Calculations on ZnHgSeTe (space group P3m1, trigonal) (+3% biaxial strain in (11-20), no Poisson relaxation) with PBEsol (remark: without LO-TO splitting) yield a maximum zone-center phonon frequency (no LO-TO splitting) of 182 1/cm.
Calculations on Ag3Ni (space group P4/mmm, tetragonal) (under uniaxial strain of -0.5% in the [110] direction) with LAK (remark: doubtful) yield a DOS within ~0.2 eV of E_F of 0.488 states/eV per atom.
Calculations on B2 CdCa with LDA yield a DOS within ~0.2 eV of E_F of 0.647 states/eV per atom and an avg. Fermi velocity v_F of 6.883 10⁵ m/s.
Calculations on TaGa (space group Cmmm, orthorhombic) (under uniaxial strain of +1.5% in the [010] direction) with LDA yield an atomic volume of 15.9 Å³ per atom.
With HSE06@PBE, we obtain for ordered Mg0.5Zn0.5O (space group P3m1, trigonal) (biaxially strained by +0.8% in the (0001) plane) a computed lowest direct bandgap of 3.450 eV. Experimentally, Mg0.5Zn0.5O (alloy, P63mc) has a band gap of 4.5 eV (film).
Calculations on Co2CuMo (space group P4/mmm, tetragonal) with r²SCAN yield a DOS within ~0.2 eV of E_F of 0.989 states/eV per atom and an avg. Fermi velocity v_F of 2.840 10⁵ m/s.
With r²SCAN, we obtain for TaTiBa2O6 (space group P4/mmm, tetragonal) an atomic volume of 13.3 Å³ per atom.
Calculations on Li3PS2Se2 (space group Fmm2, orthorhombic) with rSCAN yield an effective mass of electrons of 0.64 m_0.
Calculations on WNbS4 (space group Cm, monoclinic) (under uniaxial strain of -1.5% in the [010] direction) with r²SCAN+D3(BJ) yield a distance from S to its farthest first-shell neighbor of 2.476 Å and an avg. transverse strain ε_T of 0.269 %.
With PBE, we obtain for fcc Ca (space group Fm-3m) (-1% uniaxial strain along [001]) a D_calc of 1.578 g/cc, a ⟨d_NN⟩ of 3.898 Å, a smallest first-neighbour distance of calcium of 3.898 Å, a distance from Ca to its farthest first-shell neighbor of 3.926 Å and an avg. transverse strain ε_T of 0.434 %. When unstrained Ca (cubic, Fm-3m) is measured, the density is 1.54 g/cm³.
With PET-MAD-S 1.6 (machine-learned potential), we obtain for PbSn2In3La2 (space group Pmmm, orthorhombic) a minimum optical phonon frequency ω_min at the Γ point (imaginary modes negative) of 40.13 1/cm.
Calculations on ordered Sn0.5Si0.5 (space group Pmma, orthorhombic) with PBE yield a minimum optical phonon frequency ω_min at the Γ point (imaginary modes negative) of 55.62 1/cm.